Computed values

r²SCAN run on In2Ga2As3Sb (R3m), ε_[0001] = +1.5%, uniaxial finished: theoretical electronic band gap = 0.0 eV
MACE-MPA-0 (machine-learned potential) run on calcium nickel phosphide Ca2Ni6P5 (I4/mmm), ε_[001] = +3%, uniaxial finished: E_strain = 4.750 meV per atom, tension-positive uniaxial stress = 3.333 GPa
EAM (force field) run on gold (Fm-3m) finished: G_VRH = 27.54 GPa, Hill-averaged Young's modulus = 78.32 GPa, C11 = 186.6 GPa, C12 = 157.5 GPa, C44 = 42.22 GPa, Poisson's ratio (Hill) = 0.422 [measured: shear modulus = 28.5 GPa (polycrystal, hard drawn), Young's modulus = 78 GPa (293 K), C11 = 186 GPa (fcc), C12 = 163.1 GPa (fcc, 298 K), C44 = 41.5 GPa (single crystal), Poisson's ratio = 0.42 (fcc)]
PET-OMat-S (machine-learned potential) run on MgCo3Ni3Sn6 (Cmm2) (remark: without LO-TO splitting) finished: highest phonon wavenumber at q = 0 (without LO–TO splitting) = 258 cm-1
r²SCAN run on potassium lithium niobium oxide KLiNb2O6 (R32), 4 GPa finished: theoretical smallest valence-to-conduction band gap at the same k-point = 2.494 eV
RPBE run on Ta2VC3 (Immm) finished: theoretical electronic band gap = 0.0 eV
PBE+D3(BJ) run on MoReS2Se2 (P3m1) finished: electronic density of states near the Fermi level (within about 0.2 eV) = 0.484 states/eV per atom
GGA-PBE run on indium monosulfide (P63/mmc), NiAs-type starting geometry (remark: doubtful: it includes the strain energy of another functional's geometry) finished: formation enthalpy = -0.4 eV per atom [measured: InS (Pnnm): formation enthalpy = -133.9 kJ/mol (298 K)]
GGA-PBEsol run on AgPAsI (Pmm2) finished: formation enthalpy = 0.2 eV per atom
LDA run on Cd2ZnSeTe2 (Imm2), +1% biaxial strain in the (100) plane finished: electron effective mass = 0.05 mₑ
GGA-PBEsol run on Zr2N2O (I4/mmm) finished: bulk elastic modulus = 157 GPa
PBE+D3(BJ) run on AlB7N6P2 (Pm) finished: volume = 12 Å3/atom
PBE0@PBE run on gallium aluminum nitride GaAlN2 (P3m1), (11-20)-plane biaxial strain: -2.4% finished: theoretical smallest valence-to-conduction band gap at the same k-point = 4.756 eV
GGA-PBEsol run on NaFeAs (P4/nmm), -2.4% biaxial strain in the (001) plane (remark: doubtful: the average over energy may be far from the value at the Fermi level itself, and can even change the other way) finished: electronic density of states near the Fermi level (within about 0.2 eV) = 0.542 states/eV per atom
GGA-PBE run on B2 PdIn, (001)-plane biaxial strain: +2% (remark: without LO-TO splitting) finished: highest phonon wavenumber at q = 0 (without LO–TO splitting) = 129 cm-1
AM05 run on PbSrCrBiSe6 (F-43m) finished: electronic density of states near the Fermi level (within about 0.2 eV) = 0.833 states/eV per atom, spin polarisation near the Fermi level = 46.13 %, largest on-site spin moment = 2.361 Bohr magnetons
GGA-PBEsol run on titanium zirconium oxide TiZrO4 (P-4m2), constrained to the HfZrO4 lattice finished: theoretical smallest valence-to-conduction band gap at the same k-point = 2.244 eV [measured: unstrained TiZrO4 (alloy, Pbcn): band gap = 3.65 eV (diffuse reflectance at room temperature)]
SevenNet-l3i5 (machine-learned potential) run on Cu3Au-type Pt3In, (111)-plane biaxial strain: +1.6% finished: E_strain = 6.106 meV per atom, ⟨σ∥⟩ (tension positive) = 3.505 GPa
r²SCAN run on Ge2VSbTe5 (P3m1), -0.8% biaxial strain in the (0001) plane finished: electronic density of states near the Fermi level (within about 0.2 eV) = 0.391 states/eV per atom, spin polarisation near the Fermi level = 85.22 %, largest on-site spin moment = 2.309 Bohr magnetons
GGA-PBEsol run on scandium aluminum nitride ScAlN2 (P4/mmm) finished: volume = 10 Å3/atom
r²SCAN run on platinum copper germanide PtCuGe2 (Pnnm) finished: theoretical electronic band gap = 0.0 eV
GGA-PBEsol run on RhCu2 (I4/mmm) finished: formation enthalpy = 0.1 eV per atom
r²SCAN run on gadolinium palladium phosphide GdPd2P2 (I4/mmm) (remark: without LO-TO splitting) finished: highest phonon wavenumber at q = 0 (without LO–TO splitting) = 453 cm-1
HSE06+D3(BJ)-ATM run on MgScGaSnN4 (Pm), (100)-plane biaxial strain: +3.6% finished: theoretical electronic band gap = 2.1 eV
AM05 run on strontium bismuth titanium oxide SrBi2TiO6 (R32) finished: orientationally averaged effective hole mass (harmonic average) = 0.566 mₑ
GGA-PBEsol run on intermetallic ZrAu2 (I4/mmm) finished: electronic density of states near the Fermi level (within about 0.2 eV) = 0.563 states/eV per atom, ⟨vF⟩ = 2.534 10⁵ m/s
r²SCAN run on tungsten molybdenum sulfide WMoS4, two-dimensional crystal, uniaxially strained in-plane by -1%, normal to a shortest lattice vector finished: theoretical electronic band gap = 1.9 eV
LDA run on HfSiO4 (I-4m2) finished: theoretical electronic band gap = 4.0 eV [measured: HfSiO4 (amorphous): band gap = 6.0 eV]
PET-OMat-S (machine-learned potential) run on GeSb (Fm-3m) finished: longitudinal wave velocity of the polycrystalline aggregate = 3.753 km s⁻¹, vt (polycrystal) = 1.726 km s⁻¹, ΘD (elastic) = 198.7 K
r²SCAN run on InAl3P2As2 (Pmm2), at 1.5 GPa finished: distance from Al to its farthest first-shell neighbor = 2.441 Å, volume strain εV = -1.832 %
GGA-PBEsol run on scandium manganese tin germanide ScMn6Sn4Ge2 (P6/mmm) finished: net magnetic moment μ = 0.9 μB per atom
rSCAN run on Cu2ZnSnS4 (Pmn21) (remark: doubtful: it includes the strain energy of another functional's geometry) finished: formation enthalpy = -0.6 eV per atom [measured: Cu2ZnSnS4 (I-4): formation enthalpy = -468 kJ/mol (at 298 K, by reaction calorimetry from simple sulphides)]